Simulation summary

With DFT-HSE06, we obtain for MgIn2TiO6 in P4/mmm, no. 123 a calculated VBM–CBM gap of 0.00 eV. With DFT-HSE06, we obtain for HfO2 in P42/nmc a calculated VBM–CBM gap of 6.32 eV. Experimentally, HfO2 (phase not stated) has a band gap of 5.8 eV. With DFT-HSE06, we obtain for cadmium thiogallate in Fd-3m, no. 227 a calculated VBM–CBM gap of 2.51 eV. In experiments on CdGa2S4 (I-4), the band gap is 3.44 eV (single crystal, photoelectric measurements). With DFT-PBE, we obtain for zinc blende ZnO ([001], [110] shear strain component = +1.8%) a calculated VBM–CBM gap of 0.70 eV. When unstrained ZnO (zinc blende, F-43m) is measured, the band gap is 3.27 eV. Calculations on layered perovskite Sr2RuO4 in I4/mmm (+2% uniaxial strain along [100], other dimensions held) with DFT-PBE yield a calculated VBM–CBM gap of 0.00 eV. With DFT-PBEsol, we obtain for ordered InAl0.75Ga0.25Se3 in R3, no. 146 a calculated VBM–CBM gap of 0.00 eV. Calculations on MoWRu4Co2 in P-6m2 (+2% biaxial strain in the (0001) plane) with TPSS yield a calculated VBM–CBM gap of 0.00 eV. Calculations on selenium in P3_121, no. 152 (+2.4% (0001) biaxial strain, out-of-plane dimension fixed) with HSE06@PBE yield a calculated VBM–CBM gap of 1.17 eV. As measured, unstrained Se (P3121) has a band gap of 1.8 eV (298 K). Calculations on a 2D sheet of WNbS3Se (uniaxial ΔL/L0 = +1.5% along the in-plane direction orthogonal to a shortest lattice vector) with DFT (LDA) yield a calculated VBM–CBM gap of 0.00 eV. Calculations on rock salt silver chloride (pressurized to 1 GPa) with HSE06@PBE yield a calculated VBM–CBM gap of 2.34 eV. Experiment gives AgCl (Fm-3m) at ambient pressure a band gap of 3.0 eV. Calculations on cesium antimonide in Fm-3m, no. 225 (pressurized to 2 GPa) with rSCAN yield a calculated VBM–CBM gap of 1.19 eV. Measurements on Cs3Sb (DO3, Fm-3m) at ambient pressure find a band gap of 1.6 eV. Calculations on TaSbO5 in I4mm, no. 107 with GLLB-SC yield a calculated VBM–CBM gap of 4.04 eV.